Simulation summary

r2SCAN+U gives Sr2CrRhO6 (Cmc21) a highest magnetic moment on any atom of 1.88 Bohr magnetons, a magnetisation μ0M of 0.09 T, a magnitude of the spin polarization at the Fermi level of 100 % and an energy of the lowest non-ferromagnetic order relative to the ferromagnetic state of 22.9 meV per magnetic atom. r2SCAN predicts that rhombohedral Sr₂AsF (R3̄m) has an E_form of -2.2 eV atom⁻¹. PBE predicts that cubic Rb₂YIO₆ (Fm3̄m) has a ρ of 5.39 g cm⁻³ and an E_coh per atom of 4.19 eV atom⁻¹. r2SCAN+rVV10 predicts that monoclinic Sr₃Ga₂O₅(OH)₂·2H₂O (C2) (nonmagnetic calculation) has an E_form of -2.0 eV atom⁻¹. r2SCAN+rVV10 gives triclinic ThNbSCl₇ (P1̄) a cell volume per atom of 27 A^3/atom. r2SCAN gives tetragonal CoRh₈ (I4/mmm) a highest magnetic moment on any atom of 2.15 Bohr magnetons, a magnetisation μ0M of 0.00 T, a magnitude of the spin polarization at the Fermi level of 0.0 % and an energy of the lowest non-ferromagnetic order relative to the ferromagnetic state of -55 meV per magnetic atom. r2SCAN+rVV10 predicts that triclinic H₂BAsO₅ (P1) has a cell volume per atom of 10 A^3/atom. r2SCAN+U+rVV10 gives monoclinic FeOBr (P2₁/c) a highest magnetic moment on any atom of 3.70 Bohr magnetons, a magnetisation μ0M of 0.00 T and an energy of the lowest non-ferromagnetic order relative to the ferromagnetic state of -168 meV per magnetic atom. r2SCAN predicts that orthorhombic CsNiPd₄As₃ (Cmcm) has a net magnetic moment μ of 0.0 Bohr magnetons per atom. PBE gives hexagonal Nb₃CAs₂ (P6₃/mmc) a bulk modulus B of 189 GPa. r2SCAN gives tetragonal VMo₃Si₈ (P4/mmm) a ρ of 5.92 g cm⁻³, a decomposition energy ΔEd (compound minus competing phases) of 23 meV atom⁻¹, an E_coh per atom of 5.35 eV atom⁻¹ and a Fermi-level density of states of 0.31 per eV per atom. r2SCAN predicts that hexagonal CaRh₂Zn₃ (P6/mmm) has an E_form of -0.5 eV atom⁻¹. r2SCAN+D4 gives orthorhombic HgTe (Cmcm) a calculated band gap Eg of 0.0 eV. Experiment gives HgTe (phase not stated) a band gap of 0.0 eV (zero-gap material). PBE predicts that TlBr (R-3) has a ρ of 5.17 g cm⁻³, a decomposition energy ΔEd (compound minus competing phases) of 49 meV atom⁻¹ and an E_coh per atom of 2.53 eV atom⁻¹. Measurements on TlBr (Pm-3m) find a density of 7.5 g/cm³ (298 K) and a cohesive energy of 111.5 kcal/mol (experimental atomization energy per formula unit). r2SCAN predicts that cubic CeTh₇ (Fm3̄m) has a net magnetic moment μ of 0.1 Bohr magnetons per atom. r2SCAN predicts that Pt2MnAl (P4/mmm) has a ρ of 13.52 g cm⁻³, a decomposition energy ΔEd (compound minus competing phases) of 20 meV atom⁻¹, an E_coh per atom of 5.46 eV atom⁻¹ and a Fermi-level density of states of 0.18 per eV per atom. r2SCAN+rVV10 gives monoclinic BaCaHgAs₂ (C2/m) a net magnetic moment μ of 0.0 Bohr magnetons per atom. r2SCAN gives Fe3Si2O6(OH)3 (P31m) a cell volume per atom of 11 A^3/atom. r2SCAN gives orthorhombic CuVO₃ (Cmcm) an E_form of -1.8 eV atom⁻¹. r2SCAN gives Pd6Sn2B (Fm-3m) a cell volume per atom of 15 A^3/atom. r2SCAN predicts that MoN (P21/c) has a cell volume per atom of 10 A^3/atom. As measured, MoN (P63mc) has a volume of 10.01 Å³/atom (diffraction). PBE predicts that orthorhombic K₃CuGe₄ (Pmmn) has a net magnetic moment μ of 0.0 Bohr magnetons per atom. PBEsol predicts that V2SbTe (Pmm2) has a cell volume per atom of 20 A^3/atom. r2SCAN predicts that monoclinic Ta₃Co₄Si₂ (Cm) has a highest magnetic moment on any atom of 0.30 Bohr magnetons, a magnetisation μ0M of 0.00 T, a magnitude of the spin polarization at the Fermi level of 0.0 % and an energy of the lowest non-ferromagnetic order relative to the ferromagnetic state of -1 meV per magnetic atom. HSEsol predicts that tetragonal RbNbBr₈ (I4̄m2) has a cell volume per atom of 48 A^3/atom. r2SCAN+rVV10 gives tetragonal Rb₂TiI₂Br₄ (I4/mmm) a ρ of 4.25 g cm⁻³ and an E_coh per atom of 3.27 eV atom⁻¹. the Bethe-Salpeter equation (on r2SCAN's bands, from HSE06's gap) predicts that LuBr3 (R-3) (gap: HSE06) has an excitation energy of the lowest bright exciton (using the HSE06 band gap) of 4.50 eV. PBE predicts that Ni2InSe3 (R-3m) has a net magnetic moment μ of 0.0 Bohr magnetons per atom. HSE06 gives monoclinic LaMnSiN₃ (Cm) a cell volume per atom of 13 A^3/atom. HSE06 predicts that β-Ge₃N₄ (P6₃/m) has a net magnetic moment μ of 0.0 Bohr magnetons per atom. r2SCAN+rVV10 gives trigonal Mn₅As₂Te₂ (P3̄m1) an E_form of -0.4 eV atom⁻¹. an optimally tuned hybrid (PBE-based) predicts that orthorhombic CaAlB₃O₇ (Cmme) has a calculated difference between the minimum direct gap and the fundamental gap with the optimally tuned hybrid functional of 0.00 eV, a tuned fraction of short-range exact exchange of 35.9 % and a quadratic spread of the Wannier function used to tune the functional of 0.85 Å².